Simulation summary

Within PBE+D3(BJ), Mg2GeSiO6 [Cc] (+3% shear strain between [100] and [010]) is found to have a calculated energy band gap of 3.59 eV. InAs (-1% biaxial strain in the (001) plane) was studied in PET-OMat-S (machine-learned potential), where its E_strain equals 1.397 meV/atom and its mean in-plane stress (negative in compression) equals -0.739 GPa. Within rSCAN, PbSi2C2Sn [P3m1] (-1.2% uniaxial strain along [0001]) (remark: doubtful) is found to have a density of states within about 0.4 eV of the Fermi energy of 0.232 states/eV per atom. Within rigid-ion Morse (force field), MgZn7O8 [Pm] is found to have an atomic volume of 11.7 Å³/atom. Within GGA-PBEsol, a sheet of HfNBr (+2% biaxial strain in its plane) is found to have a mean nearest-neighbor separation of 2.335 Å, a thickness d from the bottommost to the topmost atom of 5.748 Å, a d_min(N–first shell) of 2.135 Å and a largest N–ligand distance in the first coordination shell of 2.157 Å. Heusler FeCo2Ge was studied in GGA-PBEsol (remark: doubtful), where its density of states within about 0.2 eV of the Fermi energy equals 0.889 states/eV per atom and its DOS spin polarization near E_F equals -56.72 %. Ga5As2Sb3 [R3m] (+1% biaxial strain in the (0001) plane) was studied in SevenNet-l3i5+D3(BJ) (machine-learned potential), where its E_strain equals 1.631 meV/atom and its mean in-plane stress (negative in compression) equals 0.991 GPa. When unstrained LaOCl (P4/nmm) is measured, the volume is 19.46 Å³/atom (diffraction). Within GGA-PBE, tetragonal LaOCl (-1.5% biaxial strain in the (001) plane) is found to have an atomic volume of 19.7 Å³/atom. Within HSE, Pb2ZrTiO6 [P4mm] (+2.4% biaxial strain in the (001) plane) is found to have a calculated smallest direct gap of 3.175 eV. TaWSi2 [P4/mmm] was studied in GGA-PBE, where its lowest q = 0 optical phonon frequency ν_opt (minus sign if imaginary) equals -83.69 cm⁻¹. Within MACE-MPA-0 (machine-learned potential), Sr2TiGeO6 [Fm-3m] is found to have a formation energy from the elements of -2.86 eV atom⁻¹. HfTiSi4 [F222] was studied in PET-OMat-S (machine-learned potential), where its lowest q = 0 optical phonon frequency ν_opt (minus sign if imaginary) equals 152.8 cm⁻¹.